DFT results

We ran MN12-SX on Sr3BeN2O (P4/mmm) and found that its calculated maximum gap around the Fermi energy is 1.905 eV and its calculated energy of the lowest unoccupied state relative to the highest occupied state is 1.905 eV.
We ran HSE06 on Pb substituting for Cd in rhombohedral cadmium cyanamide (No. 166) (1-in-13 replacement) and found that its calculated maximum gap around the Fermi energy is 3.772 eV and its calculated energy of the lowest unoccupied state relative to the highest occupied state is 3.772 eV.
We ran HSE06 on Cu substituting for Zn (site 3 of 4) in monoclinic ordered Hg0.375Zn0.625Te (No. 8) (1-in-10 replacement) and found that its calculated maximum gap around the Fermi energy is 0.947 eV and its calculated energy of the lowest unoccupied state relative to the highest occupied state is 0.000 eV.
We ran HSE06 on monoclinic O9 Pb2 Sr1 Ti3 (No. 6) and found that its calculated maximum gap around the Fermi energy is 3.270 eV and its calculated energy of the lowest unoccupied state relative to the highest occupied state is 3.270 eV.
When Y substituting for La in cubic Ba1 La2 O4 (No. 227) (1-in-8 replacement) is calculated with HISS, the calculated maximum gap around the Fermi energy is 5.481 eV and the calculated energy of the lowest unoccupied state relative to the highest occupied state is 5.481 eV.
When tetragonal Cl2 Cu2 O5 Te2 (No. 81) is calculated with TPSSh (remark: not the ground state; doubtful), the calculated maximum gap around the Fermi energy is 1.970 eV.
When rhombohedral ordered Cd0.4Zn0.6Te (No. 160) is calculated with BEEF-vdW, the calculated maximum gap around the Fermi energy is 0.797 eV and the calculated energy of the lowest unoccupied state relative to the highest occupied state is 0.797 eV. Measurements on Cd0.4Zn0.6Te (alloy, zincblende, F-43m) find an optical gap of 1.7 eV (film, direct, thermally evaporated, annealed at 400 C in Ar, UV-VIS-NIR spectroscopy).
When Tl2PtCl6 (Fm-3m) is calculated with SOGGA, the calculated maximum gap around the Fermi energy is 1.461 eV and the calculated energy of the lowest unoccupied state relative to the highest occupied state is 1.461 eV.
We ran r2SCAN on monoclinic Al1 B5 N6 (No. 5) and found that its calculated maximum gap around the Fermi energy is 4.271 eV and its calculated energy of the lowest unoccupied state relative to the highest occupied state is 4.271 eV.
We ran HSE06 on In substituting for Hg (site 1 of 2) in Hg2Zn3Te5 (Cm) (1 in 6) and found that its calculated maximum gap around the Fermi energy is 1.019 eV and its calculated energy of the lowest unoccupied state relative to the highest occupied state is 0.000 eV.
When In substituting for Ga (site 2 of 2) in monoclinic ordered Ga0.6Al0.4As (No. 8) (1-in-9 replacement) is calculated with PBEsol, the calculated maximum gap around the Fermi energy is 0.857 eV and the calculated energy of the lowest unoccupied state relative to the highest occupied state is 0.857 eV. Experimentally, Ga0.6Al0.4As (alloy, F-43m) has a band gap of 1.92 eV (film, 296 K, band-edge photoluminescence peak energy, composition by AES).
We ran DD-r2SCANH on Na substituting for Li in LiBaSb (P63/mmc) (1 in 8) and found that its calculated maximum gap around the Fermi energy is 1.461 eV and its calculated energy of the lowest unoccupied state relative to the highest occupied state is 1.461 eV.
We ran HSE06 on In substituting for Hg (site 2 of 2) in monoclinic Cd3 Hg2 Mg1 Te6 (No. 5) (1-in-6 replacement) and found that its calculated maximum gap around the Fermi energy is 1.077 eV and its calculated energy of the lowest unoccupied state relative to the highest occupied state is 0.000 eV.
We ran HSE06 on Cs2HgI4 (P21) and found that its calculated maximum gap around the Fermi energy is 2.990 eV and its calculated energy of the lowest unoccupied state relative to the highest occupied state is 2.990 eV.
When Cd substituting for Ag in AgHg2GaS4 (I-42m) (1 in 4) is calculated with HSE06, the calculated maximum gap around the Fermi energy is 1.081 eV and the calculated energy of the lowest unoccupied state relative to the highest occupied state is 0.000 eV.
We ran HSE06 on Nb substituting for Zn in cubic spinel zinc gallate (1-in-4 replacement) (remark: doubtful: the moment doesn't fit the electron count, so bands are partly filled on this k-mesh) and found that its calculated maximum gap around the Fermi energy is 3.349 eV, its calculated energy of the lowest unoccupied state relative to the highest occupied state is 0.000 eV, its net μ_spin per cell is 2.25 Bohr magnetons and its maximum spin magnetic moment on a single atom is 1.629 Bohr magnetons.
When Sc substituting for Cu in 2H delafossite copper(I) aluminate (1-in-8 replacement) is calculated with r2SCAN0, the calculated maximum gap around the Fermi energy is 1.676 eV and the calculated energy of the lowest unoccupied state relative to the highest occupied state is 0.934 eV.
When vanadium substituting for Ga (site 2 of 2) in gamma-gallium(II) selenide (No. 160) (with 12.5% vanadium) is calculated with B3LYP, the calculated maximum gap around the Fermi energy is 1.954 eV, the calculated energy of the lowest unoccupied state relative to the highest occupied state is 1.954 eV, the net μ_spin per cell is 2 Bohr magnetons and the maximum spin magnetic moment on a single atom is 1.923 Bohr magnetons. Measurements on undoped GaSe (R3m) find a band gap of 2.0 eV.
When H3GaNF3 (C2) is calculated with HSE06, the calculated maximum gap around the Fermi energy is 7.563 eV and the calculated energy of the lowest unoccupied state relative to the highest occupied state is 7.563 eV.
When As substituting for S (site 2 of 3) in monoclinic ordered SiS1.5Se0.5 (No. 8) (1-in-24 replacement) is calculated with rVV10 (remark: doubtful), the calculated maximum gap around the Fermi energy is 1.050 eV.
We ran LDA on orthorhombic Ga4 O7 Sr1 (No. 31) and found that its calculated maximum gap around the Fermi energy is 2.653 eV and its calculated energy of the lowest unoccupied state relative to the highest occupied state is 2.653 eV.
We ran PBEsol on orthorhombic Cs1 F3 Na2 (No. 71) and found that its calculated maximum gap around the Fermi energy is 5.619 eV and its calculated energy of the lowest unoccupied state relative to the highest occupied state is 5.619 eV.
We ran HSE06 on Ge substituting for Si (site 6 of 6) in triclinic P2 Pd1 Si3 (No. 1) (1-in-18 replacement) and found that its calculated maximum gap around the Fermi energy is 0.337 eV and its calculated energy of the lowest unoccupied state relative to the highest occupied state is 0.337 eV.
We ran LDA on Al substituting for Zn in cubic Be1 S4 Zn3 (No. 215) (1-in-12 replacement) and found that its calculated maximum gap around the Fermi energy is 2.619 eV and its calculated energy of the lowest unoccupied state relative to the highest occupied state is 0.000 eV.
When a neutral I vacancy in AgC4NH3I (P-1) (60-atom cell) is calculated with HSE06+D3(BJ), the calculated maximum gap around the Fermi energy is 2.631 eV, the calculated energy of the lowest unoccupied state relative to the highest occupied state is 0.154 eV, the net μ_spin per cell is 1 Bohr magnetons and the maximum spin magnetic moment on a single atom is 0.054 Bohr magnetons. Experimentally, undoped AgC4NH3I (P-1) has an optical gap of 2.92 eV (powder, diffuse reflectance).
We ran HSE06 on trigonal Al3 As2 Ga1 P2 (No. 156) and found that its calculated maximum gap around the Fermi energy is 2.099 eV and its calculated energy of the lowest unoccupied state relative to the highest occupied state is 2.099 eV.
We ran DD-r2SCANH on Pb substituting for Na in cubic F6 Fr2 Na1 Rh1 (No. 225) (1-in-4 replacement) and found that its calculated maximum gap around the Fermi energy is 4.018 eV, its calculated energy of the lowest unoccupied state relative to the highest occupied state is 0.000 eV, its net μ_spin per cell is 1 Bohr magnetons and its maximum spin magnetic moment on a single atom is 0.321 Bohr magnetons.
When trigonal Br6 Ca2 Mn1 (No. 162) is calculated with LDA, the calculated maximum gap around the Fermi energy is 1.856 eV and the calculated energy of the lowest unoccupied state relative to the highest occupied state is 1.856 eV.
When a neutral vacancy on the Mg sublattice in wurtzite magnesium selenide (36-atom supercell) is calculated with PBEsol, the calculated maximum gap around the Fermi energy is 2.319 eV and the calculated energy of the lowest unoccupied state relative to the highest occupied state is 0.000 eV. Experiment gives undoped MgSe (zincblende, F-43m) a band gap of 4.0 eV.
When S substituting for Se (site 1 of 4) in MgCd3Se4 (P3m1) (1 in 16) is calculated with LDA, the calculated maximum gap around the Fermi energy is 0.666 eV and the calculated energy of the lowest unoccupied state relative to the highest occupied state is 0.666 eV.
When a neutral vacancy on the P sublattice (4-fold site) in hexagonal Ca3 In1 Na3 P4 (No. 186) (44-atom supercell) is calculated with PBEsol0 (remark: doubtful: differences from other cells or methods may come from unequal k-meshes, smearings or other settings), the calculated maximum gap around the Fermi energy is 1.921 eV.
When a neutral Hf vacancy (4-fold site) in a sheet of Hf2S3Te (36-atom cell) is calculated with HSE06, the calculated maximum gap around the Fermi energy is 1.022 eV and the calculated energy of the lowest unoccupied state relative to the highest occupied state is 1.022 eV.